Calculated properties

Fe, (111) film, about 8 Å thick, with Mn for the outermost Fe; GGA-PBEsol (remark: doubtful); computed band gap 0.00 eV
SrAl4 (I4/mmm); PBE+D3; computed band gap 0.00 eV
PbSnS2 (R-3m); GGA-PBE; computed band gap 0.00 eV [experiment: PbSnS2 (Pnma): optical gap = 1.05 eV]
digallium pentatelluride (I4/m), (100) facet, 11.8 Å film; r2SCAN+D3(BJ); computed band gap 1.19 eV [experiment: Ga2Te5 (I4/m): smallest direct gap = 1.36 eV (film, optical absorption corrected for scattering)]